Computed values

| Formula | Symmetry | System | Theory | Remark | Result | measured |
|---|---|---|---|---|---|---|
| Cd4Sn2SiGeO12 | R-3, rhombohedral | - | RPBE | - | hole eff. mass (directional harmonic avg.) 2.177 m_e | - |
| HfSnSe4 | P-3m1, trigonal | - | PBE+D3(BJ) | - | stiffness matrix element C33 38.32 GPa; stiffness matrix element C44 10.33 GPa | - |
| PdPtGeSi | Pm, monoclinic | +2% biaxial strain parallel to (001), zero out-of-plane strain | PBE | - | theoretical energy gap 0.00 eV | - |
| CsTi2CP | P4mm | - | PBEsol | without LO-TO splitting | ω_max(Γ) 587 cm-1 | - |
| NbSiCSn | R3m, rhombohedral | - | LDA | - | volume per atom 16.3 Å3/atom | - |
| Mn2HgCd | Fm-3m | +2.4% uniaxial strain along [111] | LDA | - | density of electronic states g(E) within roughly 0.2 eV on either side of the Fermi level 0.555 states/eV per atom; ⟨v_F⟩ 4.537 10⁵ m/s; largest local spin magnetic moment μ_spin 4.131 Bohr magnetons | - |
| TaNb2Ni9 | P6_3mc, hexagonal | - | PBE | - | heat of formation -0.22 eV/atom | - |
| LiScS2 | R-3m, rhombohedral | -3% biaxial strain parallel to (0001), zero out-of-plane strain | r2SCAN | - | wavenumber of the lowest-lying optical phonon at the Brillouin zone centre (negative if imaginary) 209.6 cm-1 | - |
| CSi7 | R3 | -0.5% uniaxial strain along [11-20] | MACE-MPA-0 (machine-learned potential) | - | energy relative to the unstrained structure 0.093 meV/atom; uniaxial stress (tension positive) -0.374 GPa | - |
| ScAlPAs | Pmn21 | on the lattice of InAlPAs | PET-OMat-S (machine-learned potential) | without LO-TO splitting | ω_max(Γ) 375 cm-1 | - |
| aurivilliusite (Hg2OI) | - | ε_[100] = +0.8%, uniaxial | PET-MAD-S 1.6+D3(BJ) (machine-learned potential) | - | volume per atom 25.2 Å3/atom | unstrained Hg2OI (C2/c): volume 25.21 Å³/atom (diffraction) |
| In2Al5P7 | I-4m2, tetragonal | - | GFN1-xTB (tight binding) | - | Hill shear modulus 31.44 GPa; aggregate Young's modulus Y (VRH) 82.03 GPa; stiffness matrix element C11 118.8 GPa; stiffness matrix element C12 36.23 GPa; stiffness matrix element C13 56.04 GPa; stiffness matrix element C33 95.30 GPa | - |
| LaLu2NbO7 | Cmcm | - | PBE | - | theoretical energy gap 3.00 eV | - |
| In3P2As | P-3m1 | - | PBEsol | - | heat of formation -0.04 eV/atom | - |
| Ni2InSb | Fm-3m, cubic | - | PBEsol | - | stiffness matrix element C44 5.74 GPa; ν_VRH 0.465; polycrystalline P-wave velocity 3.806 km/s; shear sound speed (polycrystalline) 0.972 km/s; elastic Debye temperature θ_D 132.1 K | - |
| ScBN2 | P-6m2, hexagonal | - | rVV10 | - | density of electronic states g(E) within roughly 0.2 eV on either side of the Fermi level 0.423 states/eV per atom; ⟨v_F⟩ 1.832 10⁵ m/s | - |
| NbSTe | P3m1, trigonal | P3m1-ordered, unlike-pair fraction 20% | rev-vdW-DF2 | doubtful: it includes the strain energy of another functional's geometry | total energy minus that of the P-6m2 configuration in which 30% of pairs are unlike -15.57 meV/atom | - |
| WNbCSi | R3m, rhombohedral | - | PET-OMAD-S (machine-learned potential) | - | heat of formation -0.24 eV/atom | - |
| BaSrReSnO6 | P3m1 | - | PBE | - | net magnetic moment μ 0.10 μB per atom | - |
| Au2PbSnO4 | P-3m1, trigonal | at 2.5 GPa | PBE | - | relative volume change -3.230 % | - |
| W2Nb3 | Fmmm | - | MACE-MPA-0 (machine-learned potential) | - | volume per atom 17.3 Å3/atom | - |
| Sr2ZrSnO6 | Fm-3m, cubic | - | PBE | - | theoretical energy gap 4.23 eV | - |
| Y2MnCoO6 | P-6m2, hexagonal | - | PBE | not the ground state | density of electronic states g(E) within roughly 0.2 eV on either side of the Fermi level 0.431 states/eV per atom; spin polarization around the Fermi energy -68.74 %; largest local spin magnetic moment μ_spin 3.600 Bohr magnetons | - |
| AuGaSe2 | P3m1, trigonal | - | optB88-vdW | doubtful | ⟨v_F⟩ 3.003 10⁵ m/s | - |